orthorhombic mercury tantalum oxide (HgTa2O6) [No. 60]; HSE06; calculated minimum direct energy gap: 4.56 eV; calculated E_gap with SO coupling: 4.50 eV
monoclinic lanthanum molybdenum oxide (LaMoO4) [No. 15]; r²SCAN+U; calculated minimum direct energy gap: 1.14 eV; calculated E_gap with SO coupling: 1.12 eV
tetragonal CdTl2SiTe4 [No. 121]; HSE06; calculated minimum direct energy gap: 1.21 eV; theoretical density: 6.73 g/cm3; energy relative to competing phases: 2 meV per atom; vs measured: density = 7.075 g/cm³ (tetragonal, X-ray density)
Cu3BO3 [R-3c]; r²SCAN+U; calculated minimum direct energy gap: 1.47 eV
β-GaO2H [No. 31]; HSE06; calculated minimum direct energy gap: 5.30 eV; vs measured: GaO2H (Pnma): band gap = 4.9 eV (nanostructure, UV-vis absorption)
trigonal W2Ta2Ba3K2O15 [No. 164]; HSE06; calculated minimum direct energy gap: 4.71 eV
orthorhombic GeOS [No. 24]; r²SCANh; calculated minimum direct energy gap: 4.20 eV; theoretical density: 3.34 g/cm3; energy relative to competing phases: 100 meV per atom
rhombohedral Ge4Te3S [No. 166]; HSE06; calculated minimum direct energy gap: 0.66 eV